Calculated properties

When cotunnite-type SnCl2 [Pnma] is calculated with optB86b-vdW, the crystal density is 4.06 g/cm³ and the decomposition energy (negative if stable) is -295 meV per atom. Experimentally, it has a density of 3.95 g/cm³ (orthorhombic, 298 K).
When monoclinic Fe3N8Sr8 [#12] is calculated with GGA-PBE, the crystal density is 4.50 g/cm³, the decomposition energy (negative if stable) is 27 meV per atom, the energy of cohesion is 4.30 eV atom⁻¹ and the density of states at the Fermi level is 0.28 per eV per atom.
When hexagonal rubidium iodide [#194] is calculated with rev-vdW-DF2, the cell volume per atom is 61.5 Å^3/atom. As measured, RbI (Fm-3m) has a volume of 49.47 Å³/atom (diffraction).
When Fe3TiO6 [P1] is calculated with r2SCAN+U, the energy by which FM order is favored over the best competing order is -83 meV per magnetic atom.
We ran r²SCAN on cubic BeNbRu2 [#225] and found that its crystal density is 9.34 g/cm³, its energy of cohesion is 6.05 eV atom⁻¹ and its density of states at the Fermi level is 0.69 per eV per atom.
When triclinic PdSe4 [#2] is calculated with r2SCAN+rVV10, the cell volume per atom is 25.9 Å^3/atom.
When orthorhombic N4OSi4 [#25] is calculated with HSE, the calculated smallest direct gap is 4.14 eV.
When tetragonal Cl6KTc [#82] is calculated with HSE, the calculated band gap E_g is 0.58 eV.
We ran HSEsol on rhombohedral Ag3As2K3 [#166] and found that its ΔH_f is -0.40 eV atom⁻¹.
We ran HSE on rhombohedral Br7Cs2Tl5 [#166] and found that its calculated smallest direct gap is 3.64 eV.
When orthorhombic GePtZr [#62] is calculated with GGA-PBE, the crystal density is 11.43 g/cm³, the decomposition energy (negative if stable) is 13 meV per atom, the energy of cohesion is 6.15 eV atom⁻¹ and the density of states at the Fermi level is 0.09 per eV per atom.
We ran r²SCAN on triclinic B2CaO6V [#2] and found that its cell volume per atom is 10.3 Å^3/atom.
When orthorhombic AuS2Tl [#47] is calculated with r2SCAN+rVV10, the net magnetization is 0.00 Bohr magnetons per atom.
When Na2FeIO6 [R3] is calculated with r²SCAN, the cell volume per atom is 12.3 Å^3/atom.
When MoCrCN [R3m] is calculated with r²SCAN, the net magnetization is 0.00 Bohr magnetons per atom.
When trigonal BiKO5Si [#150] is calculated with r²SCAN, the net magnetization is 0.00 Bohr magnetons per atom.
We ran HSE on tetragonal In3Rb2 [#139] and found that its calculated smallest direct gap is 0.54 eV.
We ran r2SCAN+U+rVV10 fit to orders, mean field on tetragonal CoO2Rb [#122] (transition: Néel) and found that its Néel temperature in the mean-field approximation from a fit to the energies of magnetic configurations is 1134 K.
We ran GGA-PBE on monoclinic ClGdMoO4 [#12] and found that its calculated band gap E_g is 2.56 eV.
When cubic In5Ni8Ti3 [#221] is calculated with r²SCAN, the ΔH_f is -0.30 eV atom⁻¹.
When orthorhombic AlC2LiN4 [#60] is calculated with r²SCAN, the ΔH_f is -0.65 eV atom⁻¹.
When NbSeBr [C2/m] is calculated with r²SCAN, the net magnetization is 0.00 Bohr magnetons per atom.
We ran r2SCAN+U on Cs7Cr2F11 [I4/mmm] and found that its ΔH_f is -2.85 eV atom⁻¹.
We ran HSE on Cs2Na2ZrTe4 [C222] and found that its calculated band gap E_g is 2.51 eV.